Calculated properties

When LiH₂OCl (space group Cmcm) (+1.5% (100) biaxial strain) is calculated with GGA-PBE, the cell length a is 7.635 angstrom, the unit-cell parameter b is 7.928 angstrom, the c-axis lattice parameter is 7.765 angstrom, the crystal density is 1.707 g/cc, the avg. NN distance rNN is 1.452 angstrom and the shortest Li–neighbor distance in the first coordination shell is 2.045 angstrom. In the lab, LiH2OCl (Cmcm) shows a = 7.626, b = 7.711, c = 7.659 Å (173 K, diffraction, on the paper's own axes). In the lab, unstrained LiH2OCl (phase not stated) shows a density of 1.78 g/cm³ (298 K).
When Fe₁₆Zr₆GeSi₆ (space group Fm3̄m) is calculated with GGA-PBE, the cell volume per atom is 13 Å³ per atom.
We ran GGA-PBE on a 2D sheet of ReMoS₄ and found that its average DOS within approximately ±0.2 eV of the Fermi level is 0.555 states/eV per atom.
When ordered Hf₀.₅Ti₀.₅O₂ (space group I4̄m2) (-0.75% (001) biaxial strain) is calculated with PET-MAD-S 1.6 (machine-learned potential) (remark: without LO-TO splitting), the highest phonon wavenumber at q = 0 (without LO–TO splitting) is 693 cm⁻¹.
We ran GGA-PBEsol on Gd₂SiWO₈ (space group I4̄) (P = 8 GPa) and found that its cell volume per atom is 11 Å³ per atom.
When WNiO₄ (space group P2/c) (under uniaxial strain of -1.2% in the [001] direction) is calculated with r²SCAN, the longest O–neighbour distance in the first coordination sphere is 2.120 angstrom and the strain averaged over the two transverse directions is 0.377 %.
We ran MACE-MPA-0 (machine-learned potential) on LaYAu2Bi4 (space group P4mm) and found that its cell volume per atom is 28 Å³ per atom.
When ordered Zr₂In₀.₅Al₀.₅C (space group P6̄m2) is calculated with r²SCAN, the average DOS within approximately ±0.2 eV of the Fermi level is 0.282 states/eV per atom.
When ordered MoS₀.₇₅Se₁.₂₅ (space group P3m1) (P3m1 chemical order, 30% hetero-pairs) is calculated with DFT-LDA, the cell volume per atom is 19 Å³ per atom.
When Ni₃Co₂Fe₅ (space group P2/m) (under uniaxial strain of -1% in the [010] direction) is calculated with GGA-PBEsol, the longest Co–neighbour distance in the first coordination sphere is 2.496 angstrom and the strain averaged over the two transverse directions is 0.281 %.
When Au (space group Fm-3m) is calculated with GGA-PBE, the cell volume per atom is 18 Å³ per atom. Experiment gives it a volume of 16.96 Å³/atom (diffraction).
We ran r2SCAN+D3(BJ) on Zr₂P₃I₃ (space group Pm) and found that its E_form is -0.7 eV atom⁻¹.
We ran GGA-PBEsol on ordered Ba₀.₅Sr₀.₅HfO₃ (space group P4/mmm) (under uniaxial strain of -1.2% in the [110] direction) and found that its strain averaged over the two transverse directions is 0.235 %.
We ran AM05 on CaCl₂ (space group Fm3̄m) (+1% (001) biaxial strain) and found that its cell volume per atom is 25 Å³ per atom. In experiments on unstrained CaCl2 (Pnnm), the volume is 28.09 Å³/atom (diffraction).
We ran revPBE on Co₉MoTa₂ (space group R3m) (+1.6% (0001) biaxial strain) and found that its theoretical band gap is 0.0 eV.
When LuAuCs₂I₆ (space group P4/mmm) is calculated with r²SCAN, the E_form is -1.4 eV atom⁻¹.
We ran GGA-PBE on Cu₃Li₂F₆ (space group C2/m) and found that its cell length a is 5.918 angstrom, its unit-cell parameter b is 5.539 angstrom, its c-axis lattice parameter is 8.633 angstrom, its crystal density is 3.816 g/cc, its avg. NN distance rNN is 1.876 angstrom and its β (conventional cell) is 101.6 degrees.
We ran rev-vdW-DF2 on ordered Sn₀.₅Ge₀.₅Se₀.₅Te₀.₅ (space group Pmn2₁) (remark: doubtful: the gap is so narrow that the bands may be inverted) and found that its me* is 0.23 m_e.
When ordered W₀.₇₅Mo₀.₂₅SeTe (space group Pmm2) is calculated with PBE+D3(BJ), the E_form is -0.3 eV atom⁻¹.
We ran GGA-PBE on Pt4GeSi3 (space group Pm) and found that its E_form is -0.6 eV atom⁻¹.
When In4ScAlN6 (space group P3m1) (at 20 GPa) is calculated with GGA-PBEsol, the volume change is -10.27 %.
We ran r²SCAN on AgHgPd₂ (space group C2/m) (+1% (010) biaxial strain) and found that its cell volume per atom is 17 Å³ per atom.
When MgPbS₂ (space group R3m) (P = 4 GPa) is calculated with SevenNet-0 (machine-learned potential), the cell volume per atom is 26 Å³ per atom.
When orthorhombic SnF₂ (under uniaxial strain of +2% in the [100] direction) is calculated with rev-vdW-DF2, the cell volume per atom is 17 Å³ per atom. In the lab, unstrained SnF2 (P212121) shows a volume of 18.11 Å³/atom (diffraction).